Rb2Mg(CO3)2 (space group R-3m) was studied in DFT (r2SCAN), where its computed least direct gap equals 5.03 eV.
Within hybrid DFT (HSE06), trigonal GaGeSe3 (space group P-31m) is found to have a computed least direct gap of 1.63 eV and a computed band gap with spin-orbit coupling of 1.30 eV.
Within hybrid DFT (HSE06), BaYbAsBr (space group R3m) is found to have a computed least direct gap of 1.19 eV.
cubic RbAu (space group Pm-3m) was studied in hybrid DFT (HSE06), where its computed least direct gap equals 1.81 eV, its computed band gap with spin-orbit coupling equals 0.28 eV and its computed least direct gap with spin-orbit coupling equals 1.35 eV.
Within r2SCAN+rVV10, monoclinic KNaAuBi (space group P21/m) is found to have a computed least direct gap of 1.04 eV and a computed band gap with spin-orbit coupling of 0.49 eV.
Within hybrid DFT (HSE06), monoclinic C13H11CdCl2NO5 (space group P21) is found to have a computed least direct gap of 4.09 eV and a computed band gap with spin-orbit coupling of 4.07 eV.
rhombohedral Na2SrPbCl6 (space group R3) was studied in hybrid DFT (HSE06), where its computed least direct gap equals 5.30 eV, its computed band gap with spin-orbit coupling equals 4.64 eV and its computed least direct gap with spin-orbit coupling equals 4.64 eV.
Within hybrid DFT (HSE06), monoclinic C36H42Cr (space group C2) is found to have a computed least direct gap of 2.99 eV.
monoclinic CrTi2S4 (space group C2/m) was studied in hybrid DFT (HSE06), where its computed least direct gap equals 0.11 eV.
When BaCu3InS4 (Ama2) is measured, the band gap is 2.02 eV (UV-vis diffuse reflectance). Within hybrid DFT (HSE06), orthorhombic BaCu3InS4 (space group Ama2) is found to have a computed least direct gap of 2.03 eV and a computed band gap with spin-orbit coupling of 2.03 eV.
Cs2AgEuCl6 (space group Fm-3m) was studied in hybrid DFT (HSE06), where its computed least direct gap equals 1.12 eV.
Within hybrid DFT (HSE06), monoclinic Rb2KNpCl6 (space group P21/c) is found to have a computed least direct gap of 3.83 eV.
Within GW (G0W0@r2SCAN), cubic MnNbF6 (space group Fm-3m) is found to have a computed least direct gap of 3.64 eV, a computed band gap with spin-orbit coupling of 3.57 eV, a quasiparticle weight at valence top of 0.78 and a quasiparticle weight at conduction bottom of 0.78.
Within hybrid DFT (HSE06), trigonal Cr3TeI6Cl (space group P3m1) is found to have a computed least direct gap of 1.83 eV and a computed band gap with spin-orbit coupling of 1.34 eV.
monoclinic CaGeO2(OH)2 (space group Cc) was studied in hybrid DFT (HSE06), where its computed least direct gap equals 5.86 eV and its computed band gap with spin-orbit coupling equals 5.82 eV.
tetragonal ScMgIr (space group I4mm) was studied in hybrid DFT (HSE06), where its computed least direct gap equals 0.24 eV, its computed band gap with spin-orbit coupling equals 0.06 eV and its computed least direct gap with spin-orbit coupling equals 0.14 eV.
orthorhombic Am2OCl8 (space group Immm) was studied in hybrid DFT (HSE06), where its computed least direct gap equals 0.97 eV.
Within hybrid DFT (HSE06), BiNpBr6 (space group C2/m) is found to have a computed least direct gap of 2.68 eV.
Within hybrid DFT (HSE06), NaTl2IrCl6 (space group Fm-3m) is found to have a computed least direct gap of 3.14 eV, a computed band gap with spin-orbit coupling of 2.89 eV and a computed least direct gap with spin-orbit coupling of 2.89 eV.
Within hybrid DFT (HSE06), monoclinic Li2BaGeTeS3 (space group Cm) is found to have a computed least direct gap of 2.38 eV, a computed band gap with spin-orbit coupling of 2.34 eV and a computed least direct gap with spin-orbit coupling of 2.34 eV.
triclinic C12H9AgN4O3 (space group P-1) was studied in r2SCAN+rVV10, where its computed least direct gap equals 2.44 eV.
tetragonal CdBeO2 (space group I-42d) was studied in GW (G0W0@r2SCAN), where its computed least direct gap equals 3.49 eV, its quasiparticle weight at valence top equals 0.76, its quasiparticle weight at conduction bottom equals 0.82, its computed band gap with spin-orbit coupling equals 3.38 eV and its computed least direct gap with spin-orbit coupling equals 3.49 eV.
monoclinic LiS2 (space group P21/c) was studied in hybrid DFT (HSE06), where its computed least direct gap equals 2.73 eV and its computed band gap with spin-orbit coupling equals 2.73 eV.
Within hybrid DFT (HSE06), monoclinic La2AgPtO6 (space group C2/m) is found to have a computed least direct gap of 1.47 eV.